First-principles data

When hexagonal V2Cu3Sb4 (P63/mmc) (NM calculation) is calculated with DFT (r2SCAN), the ΔE_f is -0.08 eV/atom.
We ran DFT (r2SCAN) on hexagonal LuFe2 (P63/mmc) and found that its ΔE_f is -0.04 eV/atom.
When triclinic Co8GaO4(PO4)3F4 (P1) is calculated with r2SCAN+U, the ΔE_f is -1.96 eV/atom.
When CaGaP (Pnma) is calculated with r2SCAN+rVV10, the ΔE_f is -0.95 eV/atom.
We ran DFT (r2SCAN) on trigonal FeCo4Ga (P3m1) and found that its ΔE_f is -0.14 eV/atom.
When Be8Sn7GeAs16 (I-4) is calculated with r2SCANh, the ΔE_f is -0.26 eV/atom.
We ran DFT (r2SCAN) on orthorhombic NiIr2 (Immm) and found that its ΔE_f is -0.01 eV/atom.
We ran DFT (r2SCAN) on Sc5SbSe4 (Immm) and found that its ΔE_f is -1.66 eV/atom.
In experiments on Zr2Ni (I4/mcm), the formation enthalpy is -112 kJ/mol (powder, calorimetry). We ran DFT (r2SCAN) on CuAl2-type Zr2Ni and found that its ΔE_f is -0.30 eV/atom.
We ran r2SCAN+rVV10 on cubic Ba3SbI3 (I4132) and found that its ΔE_f is -1.83 eV/atom.
We ran DFT (r2SCAN) on orthorhombic Mn2CuAl3 (Cmmm) and found that its ΔE_f is -0.29 eV/atom.
We ran DFT (r2SCAN) on triclinic ZnGa3ON3 (P1) and found that its ΔE_f is -0.87 eV/atom.
We ran r2SCAN+U on triclinic Ag3V4O12 (P1) and found that its ΔE_f is -1.77 eV/atom.
We ran r2SCANh on orthorhombic Zn5Te4S (Imm2) and found that its ΔE_f is -0.67 eV/atom.
When tetragonal ErVO4 (I41/amd) is calculated with DFT (r2SCAN), the ΔE_f is -3.32 eV/atom.
We ran DFT (r2SCAN) on Rh6CdSi3As (P-6m2) and found that its ΔE_f is -0.67 eV/atom.